First-principles data

## S₃SeW₂ (Cm, #8)
PET-OMat-S+D3(BJ) (machine-learned potential) results
volume per atom: 18.2 Å3/atom

## ScGaO3 (C2/m)
SevenNet-0 (machine-learned potential) results
volume per atom: 12.2 Å3/atom

## Pb6SeTe5 (P2/m)
DFT (PBEsol) results
volume per atom: 32.6 Å3/atom

## AlGaInO₆Sc (R3, #146)
SevenNet-0 (machine-learned potential) results
volume per atom: 10.9 Å3/atom

## Ni₃O₆Te (R3, #146)
MACE-MPA-0 (machine-learned potential) results
volume per atom: 10.7 Å3/atom
experiment: volume = 10.34 Å³/atom (diffraction)

## Ca2ZrTiO6 (P4/mmm)
SevenNet-l3i5 (machine-learned potential) results
volume per atom: 13.2 Å3/atom

## Ge₃Si₅Sn₂ (R3m, #160)
PET-OMat-S (machine-learned potential) results
volume per atom: 24.3 Å3/atom

## DyYNi4Si4 (P4/mmm)
DFT (PBE) results
volume per atom: 14.9 Å3/atom

## C₂Mn₆SnZn (P4/mmm, #123), ε_[100] = +3.6%, uniaxial
MACE-MPA-0 (machine-learned potential) results
volume per atom: 12.2 Å3/atom

## As₂Au₂Sr (P4/nmm, #129)
DFT (PBEsol) results
volume per atom: 21.6 Å3/atom

## NiPSe₃ (R3, #146), ε_biax = +1.5% in the (0001) plane
rev-vdW-DF2 results
volume per atom: 21.2 Å3/atom

## Sb2WO6 (Aea2)
DFT (PBEsol) results
volume per atom: 13.5 Å3/atom
experiment: Sb2WO6 (P-1): volume = 14.04 Å³/atom (295 K, diffraction)

## GaInN₂ (P3m1, #156), ε_[0001] = +2.4%, uniaxial
PET-OMAD-S+D3(BJ) (machine-learned potential) results
volume per atom: 13.3 Å3/atom

## Bi₃Sn₅ (R3m, #160)
PET-OMAD-S (machine-learned potential) results
volume per atom: 30.0 Å3/atom

## infinite-layer CaCuO₂
SevenNet-0 (machine-learned potential) results
volume per atom: 12.0 Å3/atom

## GaInSeTe (R3m, #160), ε_biax = -2% in the (0001) plane
DFT (LDA) results
volume per atom: 28.2 Å3/atom

## 3R-MoS2 (R3m), +1% biaxial strain in the (0001) plane
PBE+D3(BJ) results
volume per atom: 17.4 Å3/atom
experiment: unstrained MoS2 (R3m): volume = 17.68 Å³/atom (diffraction)

## SnSi3C2Ge2 (Cm), +1% biaxial strain in the (001) plane
GFN1-xTB (tight binding) results
volume per atom: 17.1 Å3/atom

## Ge₄IrPt₃ (Pm, #6)
DFT (PBEsol) results
volume per atom: 15.9 Å3/atom

## rock-salt NY (Fm3̄m, #225)
DFT (LDA) results
volume per atom: 14.0 Å3/atom
experiment: volume = 14.50 Å³/atom (diffraction)

## AgCu2Ti (F-43m)
SevenNet-0 (machine-learned potential) results
volume per atom: 14.7 Å3/atom

## C₂TaTi (P4/mmm, #123)
DFT (PBE) results
volume per atom: 10.8 Å3/atom

## MnSi₂Zr (Pmn2₁, #31)
DFT (PBEsol) results
volume per atom: 14.3 Å3/atom
experiment: MnSi2Zr (Immm): volume = 14.72 Å³/atom (diffraction)

## GaIn₃P₄ (Pmmm, #47), at 1.5 GPa
PW91 results
volume per atom: 21.0 Å3/atom

## 10H-SZn, ε_[11̄00] = -1%, uniaxial
PET-MAD-S 1.6 (machine-learned potential) results
volume per atom: 19.5 Å3/atom
experiment: unstrained SZn (10-layer polytype, P63mc): volume = 19.76 Å³/atom (diffraction)

## Au4SnIn (R3), at 8 GPa
PET-MAD-S 1.6 (machine-learned potential) results
volume per atom: 18.7 Å3/atom

## HfO₆Pb₂Ti (Imm2, #44)
LAK results
volume per atom: 13.6 Å3/atom

## WMo (I41/amd)
EAM (force field) results
volume per atom: 15.8 Å3/atom

## SiGe3 (P-6m2)
DFT (PBEsol) results
volume per atom: 22.2 Å3/atom

## HfTa2C3 (Immm), +0.75% biaxial strain in the (001) plane
DFT (PBEsol) results
volume per atom: 11.4 Å3/atom

## MgO₅Ti₂ (Pmmn, #59)
BLYP results
volume per atom: 13.0 Å3/atom
experiment: MgO5Ti2 (Cmcm): volume = 11.37 Å³/atom (diffraction)

## Fe₂O₆Sr₃Zn (P4/mmm, #123)
SevenNet-l3i5 (machine-learned potential) results
volume per atom: 14.3 Å3/atom